{"formula": "TiV2N", "sg": "P4/nmm, tetragonal", "case": "(100)-oriented surface, film thickness 9.0 Å", "xc": "hybrid DFT (HSE06)", "calculated band gap [eV]": 0.00}
{"formula": "MgAgBi", "sg": "P4/nmm", "case": "S substituting for Bi, 1 in 8", "xc": "DFT-PBEsol", "substitution energy [eV]": -0.68}
{"formula": "Y3ScO6", "sg": "R-3, rhombohedral", "case": "Sc-site Ga (Ga_Sc) (site 1 of 2), 1 out of 4", "xc": "r2SCAN+rVV10", "substitution energy [eV]": 4.43}
{"formula": "NiBi (nickel bismuthide)", "sg": "Cmcm, orthorhombic", "xc": "r2SCAN+rVV10", "density of states within about 0.4 eV of the Fermi level [states/eV per atom]": 0.619}
{"formula": "Pd3Au2In2Sn", "sg": "R3m", "case": "(11-20) surface, 11.1 Å film", "xc": "optB88-vdW", "work function [eV]": 4.68}
{"formula": "SnHg3S4", "sg": "I-42m", "case": "(100) surface, 12.0 Å film", "xc": "DFT (r2SCAN)", "mean distance to the nearest neighbour [Å]": 2.446, "distance between the film's outermost nuclei [Å]": 11.45, "shortest distance between two atoms [Å]": 2.340}
{"formula": "ZnMoO4", "sg": "P2/c", "xc": "TPSSh", "calculated widest gap near the Fermi level [eV]": 3.079, "calculated gap between filled and empty levels [eV]": 3.079, "experimental value": "band gap 3.17 eV (powder, diffuse reflectance)"}
{"formula": "HfZr3Pd4Cu4In4", "sg": "P-43m, cubic", "xc": "DFT (r2SCAN)", "density [g/cm³]": 9.681, "mean distance to the nearest neighbour [Å]": 2.791, "lattice constant a [Å]": 6.487, "mean distance from Zr to its 8 nearest neighbours [Å]": 2.820, "mean distance from Hf to its 8 nearest neighbours [Å]": 2.776}
{"formula": "SrIrZn2", "sg": "P6_3/mmc, hexagonal", "xc": "DFT-PBEsol", "volume [Å³/atom]": 21.0}
{"formula": "trirutile Ta2VO6", "case": "vanadium-site Al (Al_V), 1 out of 4", "xc": "r2SCAN+D3(BJ)-ATM", "remark": "not the ground state; doubtful: the moment doesn't fit the electron count, so bands are partly filled on this k-mesh", "net spin moment of the cell [μB]": 8.636, "largest spin moment on one atom [μB]": 2.192}
{"formula": "Mg6AuBi2", "sg": "P-62m", "xc": "DFT-PBEsol", "volume [Å³/atom]": 23.1}
{"formula": "Ba2WMoO8", "sg": "I-4, tetragonal", "case": "O-site Cl (Cl_O) (next to 1 W), 1 out of 16", "xc": "DD-RSH-CAM", "remark": "doubtful", "calculated widest gap near the Fermi level [eV]": 3.474}
{"formula": "PtBi2Se", "sg": "R-3m, rhombohedral", "xc": "DFT (r2SCAN)", "density of states within about 0.4 eV of the Fermi level [states/eV per atom]": 0.469}
{"formula": "Na2ZrTeO6", "sg": "R-3, rhombohedral", "case": "(11-20)-oriented surface, film thickness 11.1 Å", "xc": "DFT-PBEsol", "surface energy [J/m2]": 1.30}
{"formula": "Ta4Nb3", "sg": "R-3m", "xc": "DFT (LDA)", "density of states within about 0.2 eV of the Fermi level [states/eV per atom]": 1.412}
{"formula": "Nb4NiP", "sg": "P4/mcc, tetragonal", "case": "neutral antisite P on the Ni sublattice (P_Ni), pure-element reservoirs, 24-atom supercell", "xc": "r2SCAN+rVV10", "formation energy [eV]": -2.39}
{"formula": "famatinite-type Cu3AsSe4", "case": "As-site Bi (Bi_As), 1 out of 4", "xc": "optB86b-vdW", "density of states within about 0.4 eV of the Fermi level [states/eV per atom]": 0.453}
{"formula": "Tm2Pd2In", "sg": "P4/mbm, tetragonal", "case": "(100)-oriented surface, film thickness 3.8 Å", "xc": "DFT-PBEsol", "magnetic moment [μB/atom]": 0.52}
{"formula": "Co3Al4", "sg": "R3m, rhombohedral", "case": "(11-20)-oriented surface, film thickness 4.1 Å", "xc": "DFT-PBEsol", "surface energy [J/m2]": 1.80}
{"formula": "In5P4Sb", "case": "(010) film, about 11 Å thick ({110} on the underlying cubic axes), with As for the outermost P", "xc": "HSEsol", "calculated smallest direct gap [eV]": 1.044}
{"formula": "NaAgF2", "sg": "R-3m, rhombohedral", "xc": "hybrid DFT (HSE06)", "calculated smallest direct gap [eV]": 5.127}
{"formula": "Al5PSb4", "sg": "R3m", "case": "(11-20) surface, 4.3 Å film", "xc": "DFT-PBEsol", "electron affinity [eV]": 3.81}
{"formula": "TiTa", "sg": "P4/nmm, tetragonal", "xc": "r2SCAN+rVV10", "remark": "doubtful: it includes the strain energy of another functional's geometry", "formation energy [eV/atom]": 0.09}
{"formula": "Hf4MnRh3", "sg": "P4/mmm, tetragonal", "case": "(110)-oriented surface, film thickness 9.1 Å", "xc": "DFT-PBEsol", "surface energy [J/m2]": 1.97}
{"formula": "CaZn2Sb2", "sg": "Amm2, orthorhombic", "xc": "DFT (LDA)", "calculated band gap [eV]": 0.00, "experimental value": "CaZn2Sb2 (P-3m1): band gap 0.26 eV (polycrystal, thermal gap from the Seebeck maximum)"}
{"formula": "Mg4ScZn5", "sg": "P4/mmm, tetragonal", "case": "(110)-oriented surface, film thickness 4.6 Å", "xc": "DFT-PBEsol", "remark": "doubtful: the cells may differ in a second way, such as a distortion that only some of them made, so their differences needn't come from the stated change", "density of states within about 0.2 eV of the Fermi level [states/eV per atom]": 0.446}
{"formula": "Ge3S2Se4", "case": "two-dimensional (2D) nanosheet", "xc": "r2SCAN+D3(BJ)", "remark": "doubtful: the result may owe much to the strain of another method's geometry", "work function [eV]": 5.70}
{"formula": "Se2Te", "sg": "C2, monoclinic", "xc": "rev-vdW-DF2", "lattice constant c [Å]": 5.448, "density [g/cm³]": 5.750}
{"formula": "HfCoSi", "sg": "Pnma, orthorhombic", "case": "(001)-oriented surface, film thickness 10.5 Å", "xc": "HISS", "calculated band gap [eV]": 0.00}
{"formula": "BaSi", "sg": "Pnma", "case": "(010) surface, 8.1 Å film", "xc": "MVS", "density of states within about 0.2 eV of the Fermi level [states/eV per atom]": 1.029}
{"formula": "CoTeO3", "sg": "Pnma", "case": "(100) surface, 12.0 Å film", "xc": "DFT-PBEsol", "remark": "not the ground state", "largest spin moment on one atom [μB]": 2.476}
{"formula": "Rb2LiTiCl6", "sg": "P-3m1", "case": "(10-10) surface, 6.0 Å film", "xc": "PBEsol+SOC", "remark": "doubtful: it includes the strain energy of another functional's geometry", "surface energy [J/m2]": 0.11}